Simulation summary

Within DD-RSH-CAM, phosphorus at the sulfur position (P_S) (site 3 of 3) in trigonal ZrSn₂S₃Se₃ in P3m1, No. 156 (substitution level 1/12) (remark: doubtful) is found to have a calculated width of the largest electronic gap close to E_F of 0.451 eV.
Within PBEsol, a sheet of CoAlCl₆ is found to have a CBM depth below vacuum of 5.37 eV.
The (100) surface of CsHO in Pnma (8.8 Å film) was studied in r²SCAN+rVV10, where its ionization potential equals 3.79 eV.
Within PET-MAD-S 1.6 (machine-learned potential), a (100) slab of tetragonal In₂Se₅ in I4/m, No. 87 (slab thickness = 10.9 Å) is found to have a γ_surf of 0.20 J/m².
orthorhombic TaMo₃CN in Imm2, No. 44 was studied in MACE-MPA-0 (machine-learned potential), where its Voigt–Reuss–Hill shear modulus equals 73.03 GPa, its E_VRH equals 198.2 GPa, its Poisson's ratio (Hill) equals 0.357, its longitudinal wave speed c_L in a polycrystal equals 5.505 km/s, its transverse acoustic velocity v_T in polycrystalline form equals 2.594 km/s and its Debye characteristic temperature from elastic data equals 373.4 K.
Within PBEsol, a (100) slab of tetragonal Cd₄HgTe₅ in I4̄m2, No. 119 (slab thickness = 9.2 Å) is found to have a calculated lowest direct bandgap of 1.180 eV. As measured, bulk Cd4HgTe5 (alloy, F-43m) has a band gap of 1.05 eV (300 K, optical transmission).
Within BEEF-vdW, a (101) slab of tetragonal Ti₂Co in I4/mmm, No. 139 (slab thickness = 11.3 Å) (remark: doubtful: it includes the strain energy of another functional's geometry) is found to have a γ_surf of 2.33 J/m².
Within r2SCAN, a (100) slab of tetragonal InGaWO₆ in P4̄2₁m, No. 113 (slab thickness = 9.4 Å) is found to have a CBM depth below vacuum of 5.63 eV.